We ran evGW0 from r²SCAN on zinc selenide (ZnSe) and found that its E_g^dir (evGW₀) is 2.93 eV. As measured, it has a band gap of 2.67 eV (zincblende). When NaCN2H (space group Pbcm, orthorhombic) is calculated with evGW0 from r²SCAN, the E_g^dir (evGW₀) is 7.72 eV. When magnesium zinc sulfide (Mg2ZnS3) (space group Cmc21, orthorhombic) is calculated with evGW0 from r²SCAN, the E_g^dir (evGW₀) is 5.20 eV. When Ba3Hf2O7 (space group I4/mmm) is calculated with evGW0 from r²SCAN, the E_g^dir (evGW₀) is 6.02 eV. When NiSi3P4 (space group I-42m, tetragonal) is calculated with evGW0 from r²SCAN, the E_g^dir (evGW₀) is 0.86 eV. We ran evGW0 from r²SCAN on GeSeS (space group P21/c, monoclinic) and found that its E_g^dir (evGW₀) is 3.84 eV. We ran evGW0 from r²SCAN on SrCrO4 (space group P21/c) and found that its E_g^dir (evGW₀) is 5.86 eV. We ran evGW0 from r²SCAN on strontium scandium sulfide (SrSc2S4) (space group Pnma, orthorhombic) and found that its E_g^dir (evGW₀) is 3.17 eV. When rubidium silver oxide (RbAgO) (space group I4/mmm, tetragonal) is calculated with evGW0 from r²SCAN, the E_g^dir (evGW₀) is 3.63 eV. We ran evGW0 from r²SCAN on rock-salt SrSe and found that its E_g^dir (evGW₀) is 4.82 eV. Measurements on it find a smallest direct gap of 4.47 eV (NaCl structure, 2 K, at X). When zinc gold fluoride (ZnAu2F8) (space group P21/c, monoclinic) is calculated with evGW0 from r²SCAN, the E_g^dir (evGW₀) is 6.12 eV. We ran evGW0 from r²SCAN on magnesium zinc selenide (MgZn3Se4) (space group P-43m, cubic) and found that its E_g^dir (evGW₀) is 3.23 eV. We ran evGW0 from r²SCAN on chalcopyrite SnMgP2 and found that its E_g^dir (evGW₀) is 2.39 eV. When Zn3TeS2 (space group Cc, monoclinic) is calculated with evGW0 from r²SCAN, the E_g^dir (evGW₀) is 3.11 eV. When barium gallium arsenide (BaGa2As2) (space group P21/c, monoclinic) is calculated with evGW0 from r²SCAN, the E_g^dir (evGW₀) is 2.03 eV. We ran evGW0 from r²SCAN on chalcopyrite AlAgS2 and found that its E_g^dir (evGW₀) is 3.67 eV. Measurements on it find a band gap of 3.13 eV (single crystal, room-temperature gap). When Cs2SiS3 (space group C2/m, monoclinic) is calculated with evGW0 from r²SCAN, the E_g^dir (evGW₀) is 5.54 eV. We ran evGW0 from r²SCAN on Zn4CdTe4Se (space group Imm2, orthorhombic) and found that its E_g^dir (evGW₀) is 2.38 eV. We ran evGW0 from r²SCAN on barium sulfide (Ba2S3) (space group I41md, tetragonal) and found that its E_g^dir (evGW₀) is 3.63 eV. When InCdAsS (space group R3m, rhombohedral) is calculated with evGW0 from r²SCAN, the E_g^dir (evGW₀) is 1.09 eV. We ran evGW0 from r²SCAN on BeMgSi2P4 (space group I-4, tetragonal) and found that its E_g^dir (evGW₀) is 2.32 eV. When CaN6 (space group Fddd, orthorhombic) is calculated with evGW0 from r²SCAN, the E_g^dir (evGW₀) is 7.09 eV. When beta-ZrNI is calculated with evGW0 from r²SCAN, the E_g^dir (evGW₀) is 2.97 eV. We ran evGW0 from r²SCAN on La3BeScS7 (space group P63) and found that its E_g^dir (evGW₀) is 2.81 eV. When barium scandium sulfide (BaSc2S4) (space group Pnma, orthorhombic) is calculated with evGW0 from r²SCAN, the E_g^dir (evGW₀) is 3.04 eV. We ran evGW0 from r²SCAN on In2Ba4Te2Se5 (space group P4/mbm, tetragonal) and found that its E_g^dir (evGW₀) is 3.33 eV. When AlGeSe (space group R-3m, rhombohedral) is calculated with evGW0 from r²SCAN, the E_g^dir (evGW₀) is 1.76 eV. We ran evGW0 from r²SCAN on CdBeSe2 (space group Pna21) and found that its E_g^dir (evGW₀) is 3.38 eV. We ran evGW0 from r²SCAN on CdGeP2 chalcopyrite and found that its E_g^dir (evGW₀) is 1.73 eV. Measurements on CdGeP2 (I-42d) find a band gap of 1.72 eV (chalcopyrite). When tetragonal SiS2 (space group I-42d, tetragonal) is calculated with evGW0 from r²SCAN, the E_g^dir (evGW₀) is 4.97 eV. When Mg2GeSiN4 (space group Pmn21, orthorhombic) is calculated with evGW0 from r²SCAN, the E_g^dir (evGW₀) is 4.80 eV. We ran evGW0 from r²SCAN on BaBi2O6 (space group P-31m) and found that its E_g^dir (evGW₀) is 3.45 eV. Experiment gives it a band gap of 2.6 eV (powder, 295 K, diffuse reflectance).